Computed values

Within r2SCAN meta-GGA, La4AsSe2S (Fmmm, orthorhombic) is found to have a cell volume per atom of 28.0 Å³/atom. Ru2RhNiAl4 (P4mm) was studied in HISS+SOC, where its cell volume per atom equals 12.7 Å³/atom. Ti3Pd3Ge2Si (Imm2) was studied in r2SCAN meta-GGA, where its D_calc equals 6.872 g/cc, its mean nearest-neighbour (NN) spacing equals 2.531 Å, its length of lattice vector a equals 4.168 Å, its b equals 12.51 Å, its c equals 5.897 Å and its average distance from the Pd site to its 8 nearest neighbors equals 2.553 Å. Within SevenNet-l3i5+D3(BJ) (machine-learned potential), K2Na3Br5 (C2/m) is found to have a bulk modulus of 19 GPa. NiSi2P3 (Cm, monoclinic) (Cm-type ordering) was studied in r2SCAN meta-GGA, where its DOS within ~0.4 eV of EF equals 0.287 states/eV per atom and its energy relative to the Imm2 ordering equals 54.43 meV per atom. C12H4I4O2S4 (P-1, triclinic) was studied in HSE06+D3(BJ), where its cell volume per atom equals 16.6 Å³/atom. In the lab, C12H4I4O2S4 (P-1) shows a volume of 17.76 Å³/atom (300 K, diffraction). Within TASK, cadmium tin diphosphide chalcopyrite (+2% isotropic strain within the (100) plane) is found to have an electron band mass of 0.11 mₑ. Experimentally, unstrained CdSnP2 (chalcopyrite, I-42d) has an electron mass of 0.036 m_e (300 K). Within r2SCAN meta-GGA, Ca4FeNi2C5 (C2/m) (+3% biaxial strain in the (001) plane) (remark: not the ground state) is found to have a DOS within ~0.4 eV of EF of 0.249 states/eV per atom, a spin polarisation of the electronic states near the Fermi level of -26.20 % and a largest atomic spin magnetic moment of 2.440 Bohr magnetons. Within DFT-LDA, MnZr3O (Cmcm) is found to have a DOS within ~0.2 eV of EF of 0.700 states/eV per atom. Within r2SCAN meta-GGA, Cd5HgO6 (C2/m, monoclinic) (+0.8% isotropic strain within the (001) plane) is found to have a R(589 nm) of 21.73 %, a n(589 nm) of 2.642, an extinction coefficient at 589 nm of 0.488, a n(193 nm) of 1.895 and an extinction coefficient at 193 nm of 1.050. Within r2SCAN meta-GGA, Au5NiAs (P4/mmm, tetragonal) is found to have a DOS within ~0.4 eV of EF of 0.667 states/eV per atom. Within rVV10, Hf4NbWSe6Te6 (P1, triclinic) is found to have a cell volume per atom of 27.5 Å³/atom. Within HSE06 hybrid DFT, Hf3Fe2Ni (P4/mmm) is found to have a calculated band gap of 0.00 eV. LiGeBiTe3 (P3m1) was studied in DFT-LDA, where its lowest ω_opt(Γ) (< 0 if imaginary) equals 55.91 cm-1. W4SiC (P4/mcc) was studied in r2SCAN meta-GGA, where its D_calc equals 16.26 g/cc, its mean nearest-neighbour (NN) spacing equals 2.347 Å, its length of lattice vector a equals 5.608 Å, its c equals 5.036 Å and its average distance from the Si site to its 6 nearest neighbors equals 2.541 Å. C5H3I2N (Fmm2) (at 2 GPa) was studied in DFT-LDA, where its cell volume per atom equals 13.4 Å³/atom. Experimentally, C5H3I2N (Fmm2) at ambient pressure has a volume of 16.30 Å³/atom (148 K, diffraction).